Calculated properties

| formula | symmetry | case | method | remark | volume [Å³ per atom] | lab value |
|---|---|---|---|---|---|---|
| Al₂In₂NSb₃ | P3m1 | - | LDA | - | 26.2 | - |
| InTeS | Cmcm | - | r2SCAN | - | 26.7 | - |
| Fe2Pd4CuPt | Cmmm | - | PBEsol | - | 13.7 | - |
| Ga₆P₂As₃Sb | P-4m2 | under biaxial strain of +2% in the (001) plane | r2SCAN | - | 23.3 | - |
| Cd₃PBrI₂ | Pm | - | CHGNet 0.3.0 (machine-learned potential) | - | 37.5 | - |
| BaHfN2 | P4/nmm | - | r2SCAN | - | 17.8 | - |
| Mn2CoZn | P4mm | - | HSE12s | doubtful | 16.4 | - |
| Zn₂SrP₂ | P-3m1 | - | SevenNet-0 (machine-learned potential) | - | 20.9 | - |
| Pt2ZnAl | P4/mmm | - | SevenNet-0 (machine-learned potential) | - | 14.7 | - |
| beryllium monoxide | P6₃/m | pressurized to 1.5 GPa | PET-OMat-S+D3(BJ) (machine-learned potential) | - | 8.1 | BeO (P63mc) at ambient pressure: volume 6.90 Å³/atom (diffraction) |
| Sc₂YLaSb₂ | Imma | - | HSE06 | - | 27.0 | - |
| NiCoCa₂N₂ | Pmmm | - | HSE06 | - | 14.5 | - |
| Al₃Ru₂ | I4/mmm | -1% uniaxial strain parallel to [100] | PET-OMat-S (machine-learned potential) | - | 13.8 | - |
| LN-type zinc metatitanate | - | +0.8% uniaxial strain parallel to [1-100] | PBEsol | - | 10.2 | - |
| ordered Sn₀.₉Si₀.₁ | R3m | under biaxial strain of +1% in the (0001) plane | PET-MAD-S 1.6 (machine-learned potential) | - | 34.4 | - |
| AgAlTe2 | I-42d | -0.8% uniaxial strain along [110] | PBEsol | - | 29.8 | unstrained AgAlTe2 (I-42d): volume 29.31 Å³/atom (diffraction) |